Calculated properties

| Compound | Space group | Case | Theory | Remark | Result | experiment |
|---|---|---|---|---|---|---|
| MgGeN$_2$O$_8$ | No. 12 | - | WC | doubtful: it includes the strain energy of another functional's geometry | E$_{form}$ -0.8 eV/atom | - |
| VB$_2$ (vanadium diboride) | No. 194 | - | OFR2 | - | density of electronic states g(E) within roughly 0.4 eV on either side of the Fermi level 0.225 states/eV per atom | - |
| Cd$_4$Zn$_4$S$_7$Se | No. 156 | - | r2SCAN | - | E$_{form}$ -0.9 eV/atom | - |
| Au2CdSnS3Se | Cm | - | PET-MAD-S 1.6 (machine-learned potential) | - | bulk modulus B 42 GPa | - |
| cesium lithium cerium chloride (CsLi₂CeCl₆) | R3̄, No. 148 | - | PBEsol | without LO-TO splitting | highest-frequency Γ mode without LO–TO splitting 297 1/cm | - |
| KRhTe2 | P-3m1 | - | PBEsol+DMFT | - | long-time d-shell moment in the paramagnet (maximum over sites) 0.000 μB; largest unscreened (instantaneous) d-shell local moment 1.127 μB | - |
| BaYZn$_4$ | No. 71 | - | HISS | doubtful: it relaxed to a cell whose proportions differ from the given one's by over 8% | calculated band gap 0.0 eV | - |
| ZrPtSi | No. 62 | - | PBEsol | - | V/N 16 Å3/atom | volume 16.17 Å³/atom (295 K, diffraction) |
| Ba$_2$ScBiO$_6$ | No. 225 | - | r2SCAN | doubtful | directionally averaged hole effective mass (harmonic mean) 1.191 m₀ | - |
| F (elemental fluorine) | No. 69 | pressurized to 2 GPa | LDA | - | lowest optical phonon frequency at Γ (imaginary shown as negative) -78.07 1/cm | - |
| RuSn$_2$ | No. 140 | under biaxial strain of -0.8% in the (100) plane | PET-OMat-S (machine-learned potential) | - | E$_{strained}$ − E$_{unstrained}$ 1.678 meV atom⁻¹; average in-plane stress (σ$_{xx}$ + σ$_{yy}$)/2 (tensile > 0) -1.740 GPa | - |
| Ti$_3$VSi$_4$ | No. 47 | - | MN15-L | - | calculated band gap 0.0 eV | - |
| VCu$_3$ | No. 139 | at the lattice parameters of VNi$_3$ | BLYP | - | density of electronic states g(E) within roughly 0.2 eV on either side of the Fermi level 1.080 states/eV per atom; average Fermi velocity 1.896 10⁵ m/s; spin polarization near the Fermi level 44.63 %; largest single-site spin moment (m$_{max}$) 1.428 μB | - |
| perovskite barium metastannate | - | - | HSE06 | - | calculated band gap 2.5 eV | band gap 2.99 eV (cubic perovskite, single crystal, 298 K, indirect, melt-grown, undoped, optical absorption) |
| Mg$_2$Cd$_3$SeS$_4$ | No. 8 | - | LDA | - | calculated band gap 1.6 eV | - |
| strontium aluminum gallium selenide (SrAlGaSe₄) | Ama2, No. 40 | - | PBEsol | - | E$_{form}$ -1.2 eV/atom | - |
| 3R-tantalum carbosulfide | - | - | r²SCAN+D3(BJ) | - | E$_{form}$ -1.1 eV/atom | - |
| orthorhombic tungsten monophosphide | - | under biaxial strain of +4.5% in the (001) plane | HSE06 | - | density of electronic states g(E) within roughly 0.2 eV on either side of the Fermi level 0.307 states/eV per atom; E$_{strained}$ − E$_{unstrained}$ 57.28 meV atom⁻¹; average in-plane stress (σ$_{xx}$ + σ$_{yy}$)/2 (tensile > 0) 13.02 GPa | - |
| Al4CO4 | Cmc21 | - | HSE06 | - | maximum distance from C to its first-shell neighbors 1.955 angstrom | - |
| Al$_2$Si$_2$O$_7$ | No. 12 | - | r2SCAN | - | V/N 10 Å3/atom | - |
| K2Ca2I5Br | P1 | - | HSE06 | - | mean interatomic distance between iodine and its 4 nearest neighbouring atoms 3.359 angstrom | - |
| Al$_2$WO$_6$ | No. 162 | pressurized to 5 GPa | PET-MAD-S 1.6 (machine-learned potential) | - | V/N 9 Å3/atom | - |
| rock-salt hafnium(IV) carbide | - | +1.5% uniaxial strain parallel to [110] | PBEsol | - | lowest optical phonon frequency at Γ (imaginary shown as negative) 429.1 1/cm; electron-phonon coupling constant λ 0.189; electronic MFP λ$_e$ (T = 300 K) 21.90 nm | - |
| Ag$_2$CuAsTe$_4$ | No. 82 | under biaxial strain of -1% in the (110) plane | PET-OMAD-S (machine-learned potential) | - | V/N 29 Å3/atom | - |
| B2NP | P-4m2 | -1.2% biaxial strain in the (110) plane | vdW-DF2 | - | V/N 9 Å3/atom | - |
| Ga$_3$AlAs$_4$ | No. 156 | - | PBEsol | - | calculated lowest direct band-gap energy E$_{dir}$ 0.593 eV | Ga0.75Al0.25As (alloy, F-43m): band gap 1.81 eV (film, 300 K, direct, reflectivity) |
| Li$_2$CdSiSeSTe$_2$ | No. 8 | - | PBEsol | doubtful | static dielectric constant ε$_0$ 10 | - |
| In$_3$Ga$_2$As$_2$P$_3$ | No. 160 | - | SevenNet-0 (machine-learned potential) | - | V/N 25 Å3/atom | - |
| Cs$_2$CdS$_2$ | No. 72 | under biaxial strain of +0.8% in the (010) plane | r²SCAN50 | - | calculated lowest direct band-gap energy E$_{dir}$ 5.670 eV | - |
| Heusler ScCo$_2$Sn | - | pressurized to 10 GPa | HSE06 | doubtful | lowest optical phonon frequency at Γ (imaginary shown as negative) 168.5 1/cm | - |
| Cs$_2$ZrCl$_4$Br$_2$ | No. 12 | - | PBEsol | - | calculated band gap 3.2 eV | - |
| GaGeP | No. 156 | shear strain of +4.5% between the [0001] and [11-20] directions | Hartree-Fock+SOC | without LO-TO splitting | highest-frequency Γ mode without LO–TO splitting 415 1/cm | - |